tetragonal AuAlSiSe<sub>4</sub> in I-4 was studied in DFT-PBEsol (remark: without LO-TO splitting), where its highest-frequency Γ mode without LO–TO splitting equals 416 cm⁻¹.
WS3 in Pbcn (at 1 GPa) was studied in rev-vdW-DF2, where its CBM effective mass equals 0.36 mₑ.
Within DFT (LDA), Na2Ga2SeTe3 in Fmm2 (remark: doubtful: the gap is so narrow that the bands may be inverted) is found to have a CBM effective mass of 0.22 mₑ.
orthorhombic SrYMg<sub>4</sub>Co<sub>2</sub> in Amm2 was studied in mBEEF, where its theoretical band gap equals 0.0 eV.
Within DFT-PBEsol, hexagonal Mn<sub>2</sub>Ge in P6<sub>3</sub>/mmc (+2.25% (0001) biaxial strain, out-of-plane dimension fixed) is found to have a mean nearest-neighbor separation of 2.448 Å, a min. Mn–1NN distance of 2.427 Å and a distance from Mn to its farthest first-shell neighbor of 2.728 Å.
monoclinic CaWAs<sub>3</sub> in C2/m was studied in DFT-r2SCAN, where its formation energy per atom equals -0.2 eV per atom.
Within r2SCAN+D3(BJ), CIN in Pmmn is found to have a formation energy per atom of 0.4 eV per atom. As measured, CIN (R3m) has a formation enthalpy of 166.2 kJ/mol (298 K).
orthorhombic Ca<sub>2</sub>Al<sub>3</sub>Ga<sub>5</sub> in C222 was studied in r2SCAN+SOC, where its formation energy per atom equals -0.4 eV per atom.
tetragonal AuGa<sub>2</sub>PSe<sub>2</sub> in I-4m2 was studied in TASK, where its photon energy at which the absorption coefficient reaches 10 μm⁻¹ equals 1.845 eV, its optical reflectivity at a wavelength of 589 nm equals 26.33 %, its refractive index at a wavelength of 589 nm equals 2.990, its k at 589 nm equals 0.559, its refractive index at a wavelength of 193 nm equals 2.310 and its k at 193 nm equals 1.706.
orthorhombic WCo<sub>5</sub> in Cmmm (biaxially strained by +2.4% in the (001) plane) was studied in EAM (force field) (remark: doubtful: it relaxed to a cell whose proportions differ from the given one's by over 8%), where its atomic volume equals 12 Å³ per atom.
Within DFT-HSE06, tetragonal Ta<sub>7</sub>Ni in I4/mmm (remark: doubtful: it includes the strain energy of another functional's geometry) is found to have a formation energy per atom of 0.0 eV per atom.
cubic LiLuRhSb in F-43m was studied in BLYP, where its atomic volume equals 19 Å³ per atom.
Within DFT-r2SCAN, monoclinic Cs<sub>2</sub>MgI<sub>4</sub> in P2<sub>1</sub>/m is found to have a G<sub>H</sub> of 3.43 GPa, a polycrystalline Young's modulus (Hill) of 8.91 GPa, an isotropic Poisson ratio (VRH) of 0.299, a longitudinal wave velocity of the polycrystalline aggregate of 1.780 km/s and an isotropic aggregate V<sub>S</sub> of 0.952 km/s.
monoclinic Sr<sub>2</sub>IrGa<sub>2</sub> in C2/m was studied in DFT-PBEsol, where its average DOS within approximately ±0.2 eV of the Fermi level equals 0.607 states/eV per atom.
tetragonal Ti<sub>2</sub>Cu<sub>3</sub> in P4/nmm (biaxially strained by +1.2% in the (001) plane) was studied in DFT-r2SCAN, where its out-of-plane strain normal to (001) equals -1.104 %.
Mg2ZrTiIr2Zn2 in P-4m2 was studied in r2SCAN+SOC, where its formation energy per atom equals -0.5 eV per atom.
Within DFT-r2SCAN, rhombohedral TiW<sub>2</sub>Mo<sub>4</sub>Al in R3m (R3m chemical order, 75% hetero-pairs) is found to have an average DOS within approximately ±0.4 eV of the Fermi level of 0.799 states/eV per atom and a total energy minus that of the R-3m configuration in which 100% of pairs are unlike of 5.793 meV per atom.
Within DFT-PBEsol, monoclinic HfRh<sub>2</sub>Al<sub>5</sub> in Cm is found to have a formation energy per atom of -0.5 eV per atom.
trigonal WMoCo in P3m1 was studied in DFT-r2SCAN, where its cell parameter a equals 2.709 Å, its c-axis lattice parameter equals 6.857 Å, its theoretical density equals 12.91 g/cm³ and its mean nearest-neighbor separation equals 2.687 Å.
Within MACE-MPA-0 (machine-learned potential), Co2Zn2GaSn in Amm2 is found to have an atomic volume of 16 Å³ per atom.
Within DFT-r2SCAN, trigonal Ti<sub>3</sub>TaAl<sub>2</sub>N<sub>2</sub> in P-3m1 (P-3m1 chemical order, 0% hetero-pairs) is found to have a theoretical density of 6.371 g/cm³, a mean nearest-neighbor separation of 2.287 Å, a cell parameter a of 2.971 Å and a c-axis lattice parameter of 27.72 Å.
Within DFT-HSE06, tetragonal MgNa<sub>2</sub>SiSe<sub>4</sub> in I-42m is found to have a theoretical smallest valence-to-conduction band gap at the same k-point of 2.895 eV and a hole eff. mass (directional harmonic avg.) of 1.070 mₑ.
HfSn2GeO8 in Cmmm was studied in MACE-MPA-0 (machine-learned potential) (remark: without LO-TO splitting), where its highest-frequency Γ mode without LO–TO splitting equals 747 cm⁻¹.
Within vdW-DF3-opt1, TiIrCuIn in F-43m (+0.8% biaxial strain in the (111) plane) is found to have an average DOS within approximately ±0.2 eV of the Fermi level of 0.852 states/eV per atom and an average Fermi velocity of 2.869 10⁵ m/s.
monoclinic RhTeCl in C2/m was studied in DFT (LDA), where its hole eff. mass (directional harmonic avg.) equals 1.137 mₑ.
tetragonal ScZr<sub>4</sub>TiSi<sub>4</sub> in P4/m was studied in DFT-PBEsol, where its average DOS within approximately ±0.2 eV of the Fermi level equals 0.983 states/eV per atom, its G<sub>H</sub> equals 89.85 GPa, its polycrystalline Young's modulus (Hill) equals 221.0 GPa, its C11 equals 252.2 GPa, its C12 equals 74.55 GPa and its C13 equals 94.21 GPa.
Within DFT-r2SCAN, monoclinic BaSrCuAsO in Pm (Pm chemical order, 57% hetero-pairs) is found to have an atomic volume of 23 Å³ per atom.
Within HSEsol, tetragonal Tl<sub>2</sub>CdGeS<sub>4</sub> in I-42m is found to have a theoretical band gap of 1.5 eV.
tetragonal NpP<sub>2</sub> in P4/nmm was studied in DFT-PBEsol (remark: without LO-TO splitting), where its highest-frequency Γ mode without LO–TO splitting equals 318 cm⁻¹.
Within DFT-r2SCAN, Pt3AuCd4 in P4/mmm is found to have a mean nearest-neighbor separation of 2.863 Å, a cell parameter a of 2.996 Å and a mean distance between the cadmium site and the 12 closest atoms of 2.921 Å.
Within DFT-r2SCAN, Ni2SiO4 in Fd-3m (-1.5% uniaxial strain along [111], other dimensions held) is found to have a hole eff. mass (directional harmonic avg.) of 1.355 mₑ, a maximum site-projected spin moment of 1.661 μ_B, a strain-induced change in total energy of 2.676 meV per atom and an applied uniaxial stress (σ > 0 for tension) of -5.647 GPa. When unstrained Ni2SiO4 (Pnma) is measured, the ordered moment is 2.03 μB (for Ni, 2 K, neutron powder diffraction).
Within N12-SX, orthorhombic Cd<sub>4</sub>Zn<sub>4</sub>Se<sub>7</sub>Te in Pmm2 is found to have a theoretical band gap of 1.6 eV.